Simulation summary

| formula | space group | case | functional | remark | result | experimental value |
|---|---|---|---|---|---|---|
| AlB2-type CaSi₂ | - | under 2.5 GPa | PBEsol | without LO-TO splitting | highest zone-center phonon frequency 446 cm-1 | CaSi2 (layered Zintl phase, R-3m) at ambient pressure: highest zone-centre phonon 415 cm⁻¹ (powder, Raman spectroscopy) |
| BeCd₃SeTe₃ | Pmm2, #25 | - | PBEsol | doubtful | static dielectric constant 12 | - |
| GaBNAs | P3m1, #156 | - | r²SCAN | - | volume 13 Å³/atom | - |
| Mg₆Al₂N | Fm3̄m, #225 | in the Mg₆Ga₂N lattice | PBEsol | - | phonon-limited resistivity at 300 K 12 μΩ cm | - |
| Mg₂Sc₂Au₃Zn | P4̄m2, #115 | - | PET-OMat-S (machine-learned potential) | - | formation energy -0.7 eV/atom | - |
| SiGe | P-4m2 | - | GFN1-xTB (tight binding) | - | volume 23 Å³/atom | - |
| 2H-InAs | - | -0.8% axial strain in the [0001] direction | rev-vdW-DF2 | - | lowest optical phonon at the zone centre (negative if imaginary) 45.50 cm⁻¹ | - |
| NiCu₂In | P4/mmm, #123 | - | r²SCAN | - | formation energy 0.0 eV/atom | - |
| K2InBiCl6 | R3 | +3.38% shear strain between [11-20] and [0001] | PBEsol | - | static dielectric constant 15 | - |
| Mg₂Y₂ZnAu₃ | I4mm, #107 | - | r2SCAN+SOC | - | density of states within about 0.2 eV of the Fermi level 0.462 states/eV per atom | - |
| Fe2Co3Ge | P-3m1 | -3% uniaxial strain along [0001], other dimensions held | r2SCAN+rVV10 | - | density of states within about 0.2 eV of the Fermi level 0.282 states/eV per atom; spin polarisation near the Fermi level 2.82 %; largest spin moment on one atom 3.112 μB; energy relative to the unstrained cell 14.43 meV/atom; uniaxial stress, positive in tension -13.88 GPa | - |
| MgGeN₂ | R3̄m, #166 | - | RS-DDH+SOC | - | calculated smallest direct gap 2.114 eV | MgGeN2 (Pna21): band gap 4.28 eV (film, optical transmittance) |